Computed values

Ti (titanium) (Im-3m); PBEsol (remark: doubtful: the cell is unstable against strain in DFT); C11: 99.60 GPa; C12: 118.9 GPa; C44: 39.79 GPa
InCuAsCl (I212121), (100)-plane biaxial strain: +1%; PET-OMat-S (machine-learned potential); total energy per atom referenced to zero strain: 0.577 meV atom⁻¹; average in-plane normal stress (+ tensile, − compressive): 0.359 GPa
half-Heusler titanium nickel tin; PBE (remark: without LO-TO splitting); top zone-centre optical mode: 242 cm⁻¹; vs experiment: highest zone-centre phonon 255 cm⁻¹ (Raman spectroscopy)
Cd2In3GaO8 (R-3m); PBE; lattice parameter a: 6.525 Å; lattice constant c: 15.64 Å; density: 6.625 g cm⁻³; mean nearest-neighbor separation: 2.124 Å; d_min(O–first shell): 2.069 Å; maximum first-shell bond length around oxygen: 2.230 Å
MnSe (manganese selenide) (P63/mmc); BLYP; net magnetic moment μ: 0.00 μB per atom
TiO2 (titanium dioxide) (Pnma), (010)-plane biaxial strain: -1%; PET-OMAD-S (machine-learned potential); V/N: 16.3 Å³/atom; vs experiment: unstrained TiO2 (P42/mnm): volume 10.38 Å³/atom (diffraction)
2H-molybdenum ditelluride, (0001)-plane biaxial strain: +1%; GW (G0W0 from PBE); calculated bandgap energy: 0.93 eV; vs experiment: unstrained MoTe2 (2H, P63/mmc): band gap 1.0 eV (bulk, indirect)
GeSi5C6 (P31m); GFN1-xTB (tight binding); calculated bandgap energy: 2.83 eV
Ge2SnSiO8 (Pmmm); r²SCAN; calculated min. direct gap: 2.394 eV
NbP (niobium phosphide) (I41md); PBE; V/N: 16.1 Å³/atom
Mn4ZrCaSi4 (C2/m); PET-OMat-S (machine-learned potential); bulk modulus B_0: 130 GPa
NaCuS (P4/nmm), +2% biaxial strain in the (001) plane; PET-MAD-S 1.6 (machine-learned potential); V/N: 17.0 Å³/atom
defect chalcopyrite CdGa2Se4 (I-4); PBE+D3; polycrystalline shear modulus in the Voigt-Reuss-Hill approximation: 18.82 GPa; modulus of elasticity (Hill average): 48.31 GPa; C11: 53.18 GPa; C12: 27.81 GPa; C13: 30.53 GPa
hexagonal YAlO3 (P63/mmc); GW (G0W0 from PBE); calculated bandgap energy: 5.39 eV
NaHHf2O5 (Cm); PBE+D3(BJ); calculated bandgap energy: 3.00 eV
Ca2SrCO (P3m1); PBE (remark: doubtful: it includes the strain energy of another functional's geometry); formation enthalpy: -0.77 eV/atom
VZnNd2O6 (P4/mmm); MACE-MPA-0 (machine-learned potential); min. optical phonon freq. at Γ (imag. as negative): -122.0 cm⁻¹
Hg2BaCTe (P3m1); PET-MAD-S 1.6 (machine-learned potential); min. optical phonon freq. at Γ (imag. as negative): -35.16 cm⁻¹
ordered Si0.5Ge0.5 (P63/mmc); PBEsol; formation enthalpy: 0.27 eV/atom
NbTa2Si6 (C222), (001)-plane biaxial strain: -1%; PBE; V/N: 14.4 Å³/atom
ScNa3F2Cl4 (I4/mmm), cell parameters taken from Na3ScF2Br4; PBE (remark: doubtful); electron band mass: 4.89 m_0
AlSc2YN4 (R3m); PET-MAD-S 1.6+D3(BJ) (machine-learned potential); min. optical phonon freq. at Γ (imag. as negative): 130.8 cm⁻¹
bcc nickel; r²SCAN; D(E) averaged from about 0.2 eV below to about 0.2 eV above E_F: 1.207 states/eV per atom; average band velocity magnitude at E_F: 3.633 10⁵ m/s; spin polarisation of the electronic states near the Fermi level: -74.34 %; largest atomic spin magnetic moment: 0.739 μ_B; vs experiment: Ni (fcc, Fm-3m): ordered moment 0.6 μB (for Ni, 0 K, neutron diffraction)
stannite-type ZnCu2GeTe4, (001)-plane biaxial strain: -0.5%; CHGNet 0.3.0 (machine-learned potential); V/N: 28.0 Å³/atom